[r2SCAN] chalcopyrite copper gallium diselenide (I-42d): atomic volume = 21.8 A^3/atom [observed: volume 21.76 Å³/atom (293 K, diffraction)]
[MACE-MPA-0 (machine-learned potential)] K3NaMoWO8 (P3m1): atomic volume = 18.6 A^3/atom
[PBEsol] HfTa5N6 (P-6m2): atomic volume = 10.6 A^3/atom
[r2SCAN+D3(BJ)] ZrSe5 (Cmcm), uniaxially strained by -1.6% along [001]: atomic volume = 26.0 A^3/atom
[PET-MAD-S 1.6 (machine-learned potential)] B4PAsSb2 (Pmm2), under 4 GPa: atomic volume = 14.8 A^3/atom
[PET-MAD-S 1.6+D3(BJ) (machine-learned potential)] NaCuAl2Se4 (I-4): atomic volume = 23.5 A^3/atom
[LDA] PtSi2 (Fm-3m): atomic volume = 15.7 A^3/atom
[rVV10] ZrTiSe3S3 (Pm): atomic volume = 21.9 A^3/atom
[HSE06] Ga2Al2BP5 (R3m): atomic volume = 18.7 A^3/atom
[PBEsol] InAlBAs3 (Cm): atomic volume = 20.8 A^3/atom
[PBEsol] YRuAl (P-62m): atomic volume = 18.4 A^3/atom
[LDA] L12 PtPd3 (Pm-3m): atomic volume = 14.2 A^3/atom
[r2SCAN+rVV10] Sr3PbSe4 (P4/mmm), -1% isotropic strain within the (001) plane: atomic volume = 29.5 A^3/atom
[r2SCAN] Au4Cd2Sn3BiSb2 (I-42m): atomic volume = 25.2 A^3/atom
[PBEsol] AuSbO4 (C2/c): atomic volume = 16.5 A^3/atom
[r2SCAN] ilmenite-type ZnMnO3: atomic volume = 9.7 A^3/atom
[HSE06] Zn2GeSiSb3As (P1): atomic volume = 26.5 A^3/atom
[Stillinger-Weber (force field)] Hg2SSe (R3m): atomic volume = 26.6 A^3/atom
[PET-OMat-S (machine-learned potential)] PbHgS2 (Pmc21): atomic volume = 30.9 A^3/atom
[SevenNet-l3i5 (machine-learned potential)] Al2B3P4Sb (R3m): atomic volume = 16.0 A^3/atom
[HISS] MgCd2HgTe4 (P-42m), at 1 GPa: atomic volume = 33.6 A^3/atom
[rVV10] VMoNbS6 (Cm), +2% isotropic strain within the (001) plane: atomic volume = 19.1 A^3/atom
[r2SCAN] Pb2SSe (I-42d): atomic volume = 38.0 A^3/atom
[LDA] Mg6Ir2Rh (P-3m1): atomic volume = 15.8 A^3/atom
[rVV10] HfSeTe (P3m1), under 1.5 GPa: atomic volume = 27.4 A^3/atom
[LDA] Hf3TiCN3 (P4/mmm): atomic volume = 10.9 A^3/atom
[PBEsol] Na2Ni2PdSe4 (C2/m): atomic volume = 20.5 A^3/atom
[BEEF-vdW] GaAlN2 (P3m1), +1.2% biaxial strain in the (10-10) plane: atomic volume = 11.5 A^3/atom
[PBEsol+D3(BJ)] Li2HgI4 (I-42m), under 0.5 GPa: atomic volume = 31.5 A^3/atom
[HISS] KHTe (P1) (remark: doubtful): atomic volume = 29.7 A^3/atom
[r2SCAN+D3(BJ)] GaAl3As2PSb (Cm): atomic volume = 23.4 A^3/atom
[GAM] V2Sn (I4/mmm): atomic volume = 15.8 A^3/atom